DFT-r2SCAN gives a (110) slab of CrPd4 (I4/m, no. 87) (8.6 Å thick film) (remark: not the ground state) a calculated band gap Eg of 0.00 eV.
SevenNet-0 (machine-learned potential) gives SrTeF6 (C2/m, no. 12) a V/N of 21.3 Å³ per atom.
HSE12s predicts that the neutral Ti vacancy (VTi) (site 2 of 3) in Ti5Se8 (C2/m, no. 12) (26-site supercell) has an average DOS within approximately ±0.4 eV of the Fermi level of 0.253 states/eV per atom.
DFT-HSE06 gives the neutral W vacancy (VW) (next to 8 W) in TiW7 (Im-3m, no. 229) (32-site supercell) an average DOS within approximately ±0.4 eV of the Fermi level of 0.459 states/eV per atom.
DFT-r2SCAN predicts that the neutral Cu vacancy (VCu) (site 2 of 5) in NiCu15 (P-6m2, no. 187) (48-site supercell) has an average displacement of first-nearest-neighbor atoms away from the defect site of -0.026 Å and a largest displacement of a host atom of 0.028 Å.
DFT-HSE06 predicts that the (11-20) surface of Y4ZnC2Bi (P-6m2) (7.2 Å film) has an average DOS within approximately ±0.2 eV of the Fermi level of 0.262 states/eV per atom.
DFT-PBEsol predicts that InGaAl4P2Sb4 (Cm, no. 8) has an incompressibility of 59 GPa.
DFT-HSE06 predicts that Se-site Te (TeSe) (next to 4 Mg) in Mg4PbSe5 (Imm2, no. 44) (2.86% Te substitution) has a length of lattice vector a of 4.272 Å, a length of lattice vector b of 22.17 Å, a unit-cell edge length c of 6.086 Å, an average distance from the dopant site to its 4 nearest neighbors of 2.771 Å and a relative variation of the volume per atom of 0.723 %.
BEEF-vdW gives TeSO4 (Ima2, no. 46) a hole effective mass (harmonic mean over directions) of 3.985 m0.
PBEsol+SOC predicts that RuCo4Ni2 (I4mm, no. 107) has a calculated band gap Eg of 0.00 eV.
DFT-HSE06 predicts that La5B2N4O2 (P-1) has an average DOS within approximately ±0.4 eV of the Fermi level of 0.197 states/eV per atom.
DFT (LDA) predicts that Sn substituting for Te in 1T-TiTe2 (P-3m1) (1 in 18) has an average DOS within approximately ±0.4 eV of the Fermi level of 0.633 states/eV per atom.
Measurements on GeS (Pnma) find an electron affinity of 4.11 eV (photoemission ionisation energy minus band gap). HISS predicts that a 2D slab of GeS (P63mc, no. 186) (1-layer) (remark: doubtful) has an electron affinity χ of 3.95 eV.
DFT-HSE06 gives ordered W0.75Mo0.25S0.5Te1.5 (Pmm2, no. 25) a calculated width of the largest electronic gap close to EF of 0.622 eV and a calculated HOMO-LUMO gap of 0.622 eV.
BEEF-vdW predicts that the (010) surface of RuIrCo3 (Imm2) (3.5 Å film) has a total magnetic moment per atom of 1.14 μB per atom.
DFT-PBEsol gives Se substituting for I (site 1 of 2) in RbKSr2I6 (R3) (1 in 18) an energy of substitution of 2.37 eV.